Volume: calculated and measured

spinel FeCr2S4 (Fd-3m). Calculations give 18.09 Å³/atom with HSE06 hybrid DFT, 15.36 Å³/atom with DFT-LDA and 17.31 Å³/atom with DFT (PBE). Measurements give 17.83 Å³/atom (diffraction) and 17.85 Å³/atom (diffraction).

tundrite-(Ce) (Na2Ce2TiSiO6(CO3)2). Calculations give 12.15 Å³/atom with r²SCAN+U. Experiment gives 12.24 Å³/atom (diffraction).

C6H5N3 (P21/m). Calculations give 9.7 Å³/atom with r²SCAN+rVV10 and 10.95 Å³/atom with r2SCAN meta-GGA. Measurements give 10.31 Å³/atom (120 K, diffraction).

SrCd2 (Imma). Calculations give 29.88 Å³/atom with HSE06 hybrid DFT, 27.85 Å³/atom with DFT (PBEsol) and 29.03 Å³/atom with r2SCAN meta-GGA. Measurements give 28.46 Å³/atom (diffraction).